Simulation summary

* (11-20)-oriented rhombohedral Ba-La-Co compound BaLa2Co surface (R3m), 4.1 Å film: HSEsol calculated band gap 0.0 eV
* monoclinic Ge2SeO3 (P21): HSE06 calculated band gap 3.5 eV
* tetragonal yttrium niobate: PBEsol calculated band gap 3.8 eV; vs measured: YNbO4 (C2/c): band gap 4.1 eV (powder, absorption edge and luminescence excitation)
* (11-20)-oriented rhombohedral lanthanum yttrium sulfide LaYS2 surface (R-3m), 5.9 Å film: HSE06 calculated band gap 0.0 eV
* Sr6RhGa2 (P-62m), (10-10) surface, 22.9 Å film: HSE06 calculated band gap 0.0 eV
* hexagonal niobium carbide (P-6m2): HSE12 calculated band gap 0.0 eV; vs measured: NbC (NaCl type, Fm-3m): band gap 0 eV (a metal, no gap)
* (10-10)-oriented hexagonal lanthanum aluminum telluride La6AlTe2 surface (P-62m), 7.5 Å film: HISS calculated band gap 0.0 eV
* MnCo2Al (Fm-3m): r2SCAN calculated band gap 0.0 eV
* Cu4Al3GaSe2Te6 (P1): sX-LDA calculated band gap 0.7 eV
* (101)-oriented tetragonal Sr-Ni-Sn compound SrNi4Sn2 surface (I4/mcm), 8.2 Å film: HSE06 calculated band gap 0.0 eV
* KRuPb2O6 (P21/c), (010) surface, 9.4 Å film: HSE06 calculated band gap 0.0 eV
* orthorhombic Rb-K-Au compound RbKAu2 (Amm2): r2SCAN calculated band gap 0.3 eV